ordered Sn<sub>0.5</sub>Ge<sub>0.25</sub>Si<sub>0.25</sub> [Pmm2, orthorhombic]
functional: DFT-LDA
density of states within about 0.2 eV of the Fermi level: 0.059 states/eV per atom
shear modulus (Hill average): 34.02 GPa
Young's modulus (Hill average): 85.88 GPa
Poisson's ratio (Hill average): 0.262
Vickers hardness (empirical estimate): 5.137 GPa
longitudinal speed of sound in a polycrystal: 4.490 km/s

BaTiO3 [Pm-3m], on the lattice of SrTiO3
functional: B3LYP
calculated smallest direct gap: 3.641 eV
experiment: unstrained BaTiO3 (Pm-3m): band gap 3.41 eV (thermal gap from high-temperature equilibrium conductivity (above 600 C), conductivity minimum vs PO2)

Y<sub>4</sub>Sc<sub>2</sub>InGaN<sub>8</sub> [Pm, monoclinic]
functional: DFT (PBE)
density: 5.876 g/cm³
mean distance to the nearest neighbour: 2.314 Å
lattice constant a: 5.812 Å
lattice constant b: 3.362 Å
lattice constant c: 10.91 Å
β of the conventional cell: 100.4 °

HfZrW2Mo2 [Imm2], +2.25% biaxial strain in the (001) plane
functional: DFT (PBEsol)
lattice constant a: 5.424 Å
lattice constant b: 5.475 Å
lattice constant c: 7.353 Å
density: 12.61 g/cm³
mean distance to the nearest neighbour: 2.799 Å
shortest distance from Zr to its first shell of neighbours: 3.072 Å

tantalum tungsten nitride (TaW<sub>2</sub>N<sub>3</sub>) [Cm, monoclinic]
functional: MACE-MPA-0 (machine-learned potential)
shear modulus (Hill average): 157.8 GPa
Young's modulus (Hill average): 418.9 GPa
Poisson's ratio (Hill average): 0.328
longitudinal speed of sound in a polycrystal: 6.200 km/s
transverse speed of sound in a polycrystal: 3.140 km/s
elastic Debye temperature: 483.0 K

Au3Ag3Sn2 [Pm]
functional: PET-OMat-S (machine-learned potential)
lowest optical phonon at the zone centre (negative if imaginary): 36.60 cm⁻¹

KLiTa2O6 [R3]
functional: RPBE
remark: doubtful: it includes the strain energy of another functional's geometry
formation energy: -2.45 eV/atom

calcium titanium sulfide (CaTi<sub>4</sub>S<sub>8</sub>) [R-3m, rhombohedral], +1% uniaxial strain along [11-20]
functional: DFT (PBE)
lattice constant a: 6.866 Å
lattice constant c: 20.34 Å
density: 2.910 g/cm³
mean distance to the nearest neighbour: 2.464 Å
shortest distance from Ca to its first shell of neighbours: 2.796 Å
longest distance from Ca to its first shell of neighbours: 2.798 Å

ZrSiC<sub>2</sub> [Pm, monoclinic]
functional: DFT (PBEsol)
volume: 11.8 Å³/atom

CdFeC<sub>2</sub>O<sub>6</sub> [R-3, rhombohedral], on the lattice of CaCdC2O6
functional: HSE06 hybrid DFT
net magnetic moment: 0.40 μB/atom

ordered MoS<sub>1.75</sub>Se<sub>0.25</sub> [Cm, monoclinic]
functional: DFT (PBEsol)
remark: doubtful
mean electron effective mass: 0.56 m_e

ZrReS2Te2 [P-6m2], at 1.5 GPa
functional: r²SCAN+rVV10
volume: 22.2 Å³/atom

chromium zirconium oxide (Cr<sub>2</sub>ZrO<sub>5</sub>) [Cmcm, orthorhombic]
functional: PBE+U
volume: 12.5 Å³/atom

CsTe<sub>2</sub>O<sub>6</sub> [R-3m, rhombohedral]
functional: DFT (PBEsol)
lattice constant a: 7.344 Å
lattice constant c: 18.32 Å
density: 5.635 g/cm³
mean distance to the nearest neighbour: 2.088 Å
shortest distance from O to its first shell of neighbours: 1.923 Å
longest distance from O to its first shell of neighbours: 2.086 Å
experiment: a = 7.292, c = 18.332 Å

CdCl2-type nickel chloride
functional: r²SCAN+rVV10
remark: without LO-TO splitting
highest zone-center phonon frequency: 277 cm-1

palladium nickel germanide (PdNiGe<sub>2</sub>) [Pmn2<sub>1</sub>, orthorhombic], +3.6% biaxial strain in the (001) plane
functional: DFT (PBEsol)
density of states within about 0.2 eV of the Fermi level: 0.306 states/eV per atom
energy relative to the unstrained cell: 20.14 meV/atom
mean in-plane stress, positive in tension: 5.506 GPa

PbO (lead(II) oxide), two-dimensional (2D) nanosheet
functional: WC
electron affinity: 2.02 eV

ScAlO<sub>3</sub> (scandium aluminate) [R3c, rhombohedral]
functional: DFT (PBE)
remark: doubtful: the result may have an error that comes from the set-up or the analysis
mean electron effective mass: 2.85 m_e

Eu-Au-Al compound EuAuAl [Pnma, orthorhombic]
functional: PBE+U
formation energy: -0.64 eV/atom

zirconium tantalum carbide (ZrTa<sub>2</sub>C<sub>3</sub>) [C2/m, monoclinic]
functional: MACE-MPA-0 (machine-learned potential)
volume: 11.7 Å³/atom

LuAlO<sub>3</sub> (LuAP) [R32, rhombohedral], on the lattice of ScAlO3
functional: DFT (PBE)
remark: without LO-TO splitting
highest zone-center phonon frequency: 756 cm-1

ordered Ge<sub>0.5</sub>Si<sub>0.5</sub>O<sub>2</sub> [I-4, tetragonal]
functional: DFT (PBE)
volume: 15.9 Å³/atom

Rh-Co compound RhCo [Pm-3m, cubic]
functional: MACE-MPA-0 (machine-learned potential)
remark: without LO-TO splitting
highest zone-center phonon frequency: 178 cm-1

tetragonal perovskite lead titanate, -1.6% uniaxial strain along [001]
functional: DFT (PBE)
remark: without LO-TO splitting
highest zone-center phonon frequency: 743 cm-1
experiment: unstrained PbTiO3 (tetragonal perovskite, P4mm): highest zone-centre phonon 626.8 cm⁻¹ (ceramic, 300 K, unpolarised Raman)

CaCu2Si2 [I4/mmm], at 6 GPa
functional: DFT-LDA
volume: 14.6 Å³/atom
experiment: CaCu2Si2 (I4/mmm) at ambient pressure: volume 16.32 Å³/atom (diffraction)

ordered Ge<sub>0.25</sub>Si<sub>0.75</sub>O<sub>2</sub> [P321, trigonal], P321 order with 50% unlike pairs
functional: WC
remark: doubtful: it includes the strain energy of another functional's geometry
energy relative to the P3 order: 0.013 meV/atom

tin lead oxide (Sn<sub>3</sub>PbO<sub>4</sub>), two-dimensional (2D) nanosheet, +0.8% uniaxial strain in its plane, at right angles to a shortest lattice vector
functional: optB86b-vdW
remark: doubtful
electron affinity: 2.94 eV

Cs2Pb2Cl3Br3 [Cm]
functional: DFT (PBE)
remark: doubtful: it includes the strain energy of another functional's geometry
formation energy: -1.45 eV/atom

Ge<sub>2</sub>N<sub>2</sub>O [Cmc2<sub>1</sub>, orthorhombic]
functional: DFT (PBEsol)
density: 4.539 g/cm³
lattice constant a: 9.343 Å
lattice constant b: 5.783 Å
lattice constant c: 5.126 Å
experiment: a = 9.312, b = 5.755, c = 5.105 Å (diffraction, on the paper's own axes)

zirconium tantalum aluminum carbide (ZrTaAlC) [P-3m1, trigonal]
functional: DFT (PBE)
density of states within about 0.2 eV of the Fermi level: 0.331 states/eV per atom

ordered PbGe<sub>0.25</sub>Sn<sub>0.75</sub> [P2, monoclinic]
functional: revTPSS
volume: 36.8 Å³/atom

ordered GaSe<sub>0.25</sub>S<sub>0.75</sub> [Pm, monoclinic]
functional: r2SCAN meta-GGA
calculated smallest direct gap: 2.241 eV